{"formula": "NiPS3", "sg": "C2/m", "xc": "r2SCAN meta-GGA", "remark": "not the ground state", "largest local spin magnetic moment μ_spin [μB]": 1.365, "lab value": "ordered moment = 1.05 μB (monoclinic layered honeycomb, for Ni, quoted from earlier experiment)"}
{"formula": "TiPd2Te4Se2", "sg": "No. 156", "xc": "PBE+D3(BJ)", "density of states N(E) averaged over approximately E_F ± 0.2 eV [states/eV per atom]": 0.523}
{"formula": "Ti", "sg": "No. 225", "xc": "GGA-PBEsol", "bulk modulus [GPa]": 114, "lab value": "Ti (P63/mmc): bulk modulus = 110 GPa (polycrystal, 99.0% Ti, annealed bar)"}
{"formula": "VTe2", "case": "sheet, on the lattice of CrTe2", "xc": "GGA-PBEsol", "remark": "doubtful", "density of states N(E) averaged over approximately E_F ± 0.2 eV [states/eV per atom]": 0.615, "spin polarisation of the electronic states near the Fermi level [%]": 10.29}
{"formula": "ordered Sn0.25Si0.75O2", "sg": "No. 5", "case": "-3.6% biaxial strain parallel to (001)", "xc": "rigid-ion Morse (force field)", "volume per atom [Å3/atom]": 13.8}
{"formula": "Föppl-structure LiO", "case": "ε_[11-20] = +1%, uniaxial", "xc": "PET-MAD-S 1.6 (machine-learned potential)", "volume per atom [Å3/atom]": 7.9, "lab value": "unstrained LiO (P63/mmc): volume = 8.47 Å³/atom (diffraction)"}
{"formula": "TaWMo3Cu", "sg": "No. 160", "xc": "EAM (force field)", "shear modulus (VRH average) [GPa]": 90.01, "E_VRH [GPa]": 238.8, "C11 [GPa]": 352.2, "C12 [GPa]": 167.3, "C13 [GPa]": 168.7, "C33 [GPa]": 348.4}
{"formula": "Tl2ZnBr4", "sg": "No. 4", "xc": "PET-OMat-S (machine-learned potential)", "remark": "without LO-TO splitting", "maximum zone-center phonon frequency (no LO-TO splitting) [cm-1]": 206}
{"formula": "ordered SnTe1.5S0.5", "sg": "No. 166", "xc": "r2SCAN meta-GGA", "E_form [eV atom⁻¹]": -0.19}
{"formula": "FeNiB", "sg": "Ima2", "case": "+2.4% biaxial strain in the (001) plane", "xc": "WC", "density of states N(E) averaged over approximately E_F ± 0.2 eV [states/eV per atom]": 0.761, "spin polarisation of the electronic states near the Fermi level [%]": -33.16, "largest local spin magnetic moment μ_spin [μB]": 1.850}
{"formula": "CoCu", "sg": "No. 12", "case": "ε_[100] = +1.6%, uniaxial", "xc": "MEAM (force field)", "volume per atom [Å3/atom]": 11.7}
{"formula": "In2BiSbTe4", "sg": "No. 12", "xc": "PET-OMat-S (machine-learned potential)", "bulk modulus [GPa]": 28}
{"formula": "Ta2Se5", "sg": "No. 65", "xc": "GGA-PBE", "density of states N(E) averaged over approximately E_F ± 0.2 eV [states/eV per atom]": 0.605}
{"formula": "InGaAlP3", "sg": "No. 44", "xc": "GFN1-xTB (tight binding)", "bulk modulus [GPa]": 72}
{"formula": "MgGa2S2Se2", "sg": "C2", "case": "+2.25% biaxial strain in the (001) plane, other dimensions held", "xc": "GGA-PBE", "effective mass of electrons [m0]": 0.21}
{"formula": "ordered InAl0.5Ga0.5O3", "sg": "No. 146", "xc": "GGA-PBEsol", "computed minimum direct energy gap [eV]": 2.148}